First-principles data

| compound | space group | case | observed | functional | remark | calculated bandgap [eV] |
|---|---|---|---|---|---|---|
| orthorhombic InS | Pnnm | - | band gap 1.9 eV (single crystal, 300 K, optical measurements) | HSE06 hybrid DFT | - | 2.56 |
| orthorhombic TaGa$_2$SbO$_8$ | Cmmm | at 6 gigapascals | - | HSE06 hybrid DFT | - | 3.57 |
| Mg2CrTaN4 | P2/m | -0.75% uniaxial strain along [100] | - | r2SCAN meta-GGA | - | 0.66 |
| monoclinic Ta$_2$BaSb$_2$O$_{11}$ | Cm | constrained to the SrTa$_2$Sb$_2$O$_{11}$ lattice | - | HSE06 hybrid DFT | - | 3.85 |
| monoclinic C$_{20}$H$_8$Cl$_4$N$_2$ | P2$_1$/c | at 2 gigapascals | - | rVV10 | - | 0.30 |
| GeSi5 | C222 | +3% biaxial strain in the (001) plane, other dimensions held | - | PBE0 | - | 1.52 |
| tetragonal Al$_2$WTi$_3$ | P4/mmm | - | - | r2SCAN meta-GGA | - | 0.00 |
| Hf2FeCo6 | C2/m | +3% biaxial strain in the (010) plane | - | DFT (PBEsol) | - | 0.00 |
| C5As4 | R3c | - | - | DD-RSH-CAM | - | 3.07 |
| hexagonal TiS | P$\bar{6}$m2 | - | - | LAK | - | 0.00 |
| rhombohedral Ba$_2$KO$_6$I | R$\bar{3}$ | - | - | HSE12s | doubtful: the cell's symmetry or starting geometry may have kept it from a lower structure | 5.24 |
| tetragonal WGe$_2$ | I4/mmm | -1.2% (110) biaxial strain | - | HSE06 hybrid DFT | - | 0.00 |
| Rn | Im-3m | - | - | HSE06+D3 | - | 6.06 |
| monoclinic AlInCu$_2$O$_4$ | P2/m | +1% (100) biaxial strain | - | DFT-LDA | - | 1.07 |
| PdPtBi2O8 | P2/m | +1% biaxial strain in the (100) plane | - | DFT (PBEsol) | - | 0.00 |
| cubic TiCd$_6$O$_8$ | Fm$\bar{3}$m | at 2 gigapascals | - | HSE06 hybrid DFT | - | 1.68 |
| rhombohedral HfMg$_2$GeO$_6$ | R3 | - | - | SCAN | - | 4.73 |
| tetragonal NiCoV$_2$Si$_2$ | P$\bar{4}$m2 | -0.5% (001) biaxial strain | - | mBEEF | - | 0.00 |
| BNH5Br | Cmc21 | on the lattice of BNH5Cl | - | rev-vdW-DF2 | - | 5.17 |
| Ta3Hf2W3 | Immm | on the lattice of Ta3Nb2W3 | - | r2SCAN meta-GGA | - | 0.00 |
| tetragonal CuMgBa | P4/nmm | - | - | OFR2 | - | 0.00 |
| tetragonal GaMn$_6$Ge | P4/mmm | biaxially strained by +2% in the (100) plane, cell otherwise fixed | - | HSE06 hybrid DFT | - | 0.00 |
| tetragonal In$_4$Nb$_2$Ca | I4/mmm | - | - | HSE06 hybrid DFT | - | 0.00 |
| tetragonal Sn$_2$Pt$_5$ | P4/mmm | uniaxially strained by -1% along [110] | - | HSE06 hybrid DFT | - | 0.00 |